First-principles data

Compound	Symmetry	System	expt.	Functional	Remark	Result
LaHBrI	#160	-	-	LDA	-	min. optical phonon freq. at Γ (imag. as negative) 86.08 cm⁻¹
Cd3Ir2Ag	P4/mmm	-	-	PBEsol	-	elastic modulus C33 167.9 GPa; elastic modulus C44 86.84 GPa; Poisson's ratio νH in the Hill approximation 0.372
barium cobalt nickel germanide Ba6CoNi2Ge3	#8	-	-	r2SCAN	doubtful	E_form -0.35 eV per atom
Mg4SiSn	#123	-	-	PET-OMAD-S (machine-learned potential)	-	E_form -0.17 eV per atom
In2AlPSb2	I-4m2	-	-	PBEsol	-	calculated minimum direct energy gap 0.197 eV
strontium gallium scandium sulfide SrGaScS4	#125	-	-	PBEsol	-	elastic modulus C33 118.8 GPa; elastic modulus C44 12.49 GPa; Poisson's ratio νH in the Hill approximation 0.292; longitudinal acoustic velocity (polycrystalline average) 4.289 km s⁻¹; transverse sound velocity vt of the polycrystalline aggregate 2.323 km s⁻¹; ΘD (elastic) 268.2 K
Mg2Ge2PAs3	#5	-	-	PBEsol	-	hole conductivity effective mass (directional harmonic mean) 0.173 m0; G_VRH 26.06 GPa; E_VRH 68.21 GPa; Poisson's ratio νH in the Hill approximation 0.309; longitudinal acoustic velocity (polycrystalline average) 4.910 km s⁻¹; transverse sound velocity vt of the polycrystalline aggregate 2.583 km s⁻¹
InAlBP3	#8	-	-	PBEsol+D3	-	mean atomic volume 18.4 Å3/atom
BaSiN2	#122	+2.4% biaxial strain in (110), no Poisson relaxation	unstrained BaSiN2 (Cmce): optical gap 4.1 eV (roughly, at an unstated temperature)	GW (G0W0 from r2SCAN)	-	calculated minimum direct energy gap 3.599 eV
Co-Ni-Ag compound CoNi2Ag	#166	-	-	PBEsol	without LO-TO splitting	highest phonon wavenumber at q = 0 (without LO–TO splitting) 288 cm⁻¹
VSeBr	P21/m	-	-	rVV10	-	min. optical phonon freq. at Γ (imag. as negative) 97.51 cm⁻¹
Mg2PbSe4	I-42m	-	-	PET-OMat-S (machine-learned potential)	-	incompressibility 20 GPa
chromium nitride Cr3N	#182	biaxial ε∥ = -4.5%, (0001) plane	-	r2SCAN+rVV10	-	mean density of states in a window of roughly ±0.2 eV centred on EF 0.833 states/eV per atom; strain energy Es 69.41 meV atom⁻¹; half-trace of the in-plane stress tensor (compression negative) -26.31 GPa
barium calcium hydride Ba2CaH6	#225	-	-	optB88-vdW	-	hole conductivity effective mass (directional harmonic mean) 2.170 m0; G_VRH 19.70 GPa; E_VRH 47.86 GPa; elastic modulus C11 64.57 GPa; elastic modulus C12 9.64 GPa
TiIrPtCo	Pmmm	-	-	PET-OMat-S (machine-learned potential)	-	incompressibility 226 GPa
Hf-Cu compound HfCu2	#191	-	-	HSE06	-	calculated band gap 0.00 eV
HfSiO4	#141	-	HfSiO4 (amorphous): band gap 6.0 eV	r2SCAN	-	calculated band gap 6.00 eV
Br2ICl	C2/m	-	-	M11-L	-	calculated band gap 1.58 eV
platinum nickel silicide PtNiSi	#156	uniaxial ε_[1-100] = +3.6%, ε⊥ = 0	-	MACE-MPA-0 (machine-learned potential)	-	strain energy Es 13.53 meV atom⁻¹; longitudinal stress in uniaxial tension (+) or compression (−) 8.355 GPa
AlSBr	#31	lattice fixed to that of GaSBr	-	r2SCAN+D3(BJ)	-	min. optical phonon freq. at Γ (imag. as negative) 49.28 cm⁻¹
MgCdZn2S4	P-42m	-	-	SevenNet-0 (machine-learned potential)	-	min. optical phonon freq. at Γ (imag. as negative) 76.57 cm⁻¹
potassium silver antimonide K2AgSb	#63	under uniaxial strain of -1.5% in the [100] direction	unstrained K2AgSb (C2221): volume 33.97 Å³/atom (diffraction)	B3PW91	-	mean atomic volume 35.0 Å3/atom
hafnium niobium nitride Hf3NbN4	#187	-	-	r2SCAN	-	ρ(300 K) 56.4 μΩ·cm
Sb2Se2Te	R3m	+2.4% uniaxial strain along [1-100]	-	rVV10	-	min. optical phonon freq. at Γ (imag. as negative) 39.77 cm⁻¹